Simulation summary

TM gives CuPtAgAl (F-43m) a volume of 14.4 Å³ per atom.

r²SCAN predicts that Ga6AlAsSb6 (Imm2) has a volume of 27.9 Å³ per atom.

PET-OMAD-S (machine-learned potential) predicts that Ga2AlN2P (P3m1) (biaxially strained by -2% in the (11-20) plane) has a volume of 13.3 Å³ per atom.

r²SCAN+D3(BJ) gives RhPd (I41/amd) a volume of 14.1 Å³ per atom.

GGA-PBEsol gives In2Ga3NAs4 (R3m) (biaxially strained by +3% in the (0001) plane) a volume of 23.1 Å³ per atom.

vdW-DF-C09 predicts that Ba4La2AlInO2 (I4/mmm) has a volume of 29.2 Å³ per atom.

r²SCAN predicts that Cs2Li2PtO4 (C2/m) has a volume of 14.6 Å³ per atom.

r²SCAN predicts that VPdGa2 (P4/mmm) has a volume of 14.1 Å³ per atom.

GGA-PBEsol predicts that Ta3NiPt (Fmm2) (remark: doubtful: it relaxed to a cell whose proportions differ from the given one's by over 8%) has a volume of 15.7 Å³ per atom.

HSE03+SOC predicts that CsSnFBr2 (P21/m) has a volume of 33.2 Å³ per atom.

GGA-PBEsol predicts that CsNa2RhCl6 (R-3) (pressurized to 4 GPa) has a volume of 24.2 Å³ per atom.

DFT-LDA predicts that PdNiAs (P-62m) has a volume of 13.2 Å³ per atom.

HSE predicts that TiIrRhCu (F-43m) has a volume of 13.6 Å³ per atom.

HSE predicts that Zr2MoPd (P4/mmm) has a volume of 18.5 Å³ per atom.

TM predicts that Hf4N (Pm-3m) has a volume of 17.9 Å³ per atom.

HSE predicts that ZnSiN2 (I-42d) (+2% biaxial strain in the (110) plane) has a volume of 10.5 Å³ per atom.

PET-MAD-S 1.6 (machine-learned potential) gives Ba4ZnIn (P4/mmm) a volume of 45.2 Å³ per atom.

r²SCAN-L gives Y3GeC (Pm-3m) a volume of 22.1 Å³ per atom.

vdW-DF2 gives AuF2 (Cmce) (under uniaxial strain of +2% in the [001] direction) a volume of 16.0 Å³ per atom.

GGA-PBEsol predicts that PdCo8 (I4/mmm) has a volume of 11.0 Å³ per atom.

GGA-PBEsol gives KYS2 (P-3m1) a volume of 25.5 Å³ per atom. In experiments on KYS2 (R-3m), the volume is 25.54 Å³/atom (293 K, diffraction).

HSE gives Sc2SnN3 (Immm) a volume of 12.2 Å³ per atom.

PET-OMat-S (machine-learned potential) gives Pd2NiAl3 (P4/mmm) a volume of 13.7 Å³ per atom.

r²SCAN gives Pb3HgS4 (P4/mmm) a volume of 25.4 Å³ per atom.